Compound & Symmetry & Case & expt. & Method & Remark & Result \\
\hline
TaTiO4 & Cmmm & (010) slab, 13.6 Å film & - & vdW-DF-C09 & - & DOS within ~0.2 eV of E_F 0.432 states/eV per atom; spin polarization near the Fermi level 63.30 %; largest local spin magnetic moment μ_spin 0.562 μB \\
SnPbS2 & P4/mmm & - & - & PBEsol & - & mean atomic volume 24.6 A^3/atom \\
hcp copper & - & neutral interstitial H, 36-atom cell, from the pure elements & - & rSCAN & doubtful: it includes the strain energy of another functional's geometry & formation enthalpy 0.33 eV \\
Sr2PdO3 & Immm & (001) slab, 12.7 Å film & - & HSE06@PBE & - & VBM depth below vacuum 4.09 eV \\
ThPd2Si2 & I4/mmm & (100) surface, 6.3 Å film & - & r²SCAN & - & calculated electronic band gap 0.00 eV \\
MnCo2 & P-3m1 & (0001) slab, 17.9 Å film & - & MS2 & doubtful & E_vac − E_F 4.76 eV \\
β-indium(II) selenide & - & ultrathin sheet, 3 layers & InSe (P63/mmc): band gap = 1.34 eV (as the energy of the lowest free exciton, at 17 K, by optical absorption, on a single crystal) & r²SCAN+D3(BJ) & - & calculated electronic band gap 1.29 eV \\
MgPbSeTe & R3m & neutral interstitial Cu, 28-atom cell & - & HSE06 & - & largest local spin magnetic moment μ_spin 0.074 μB \\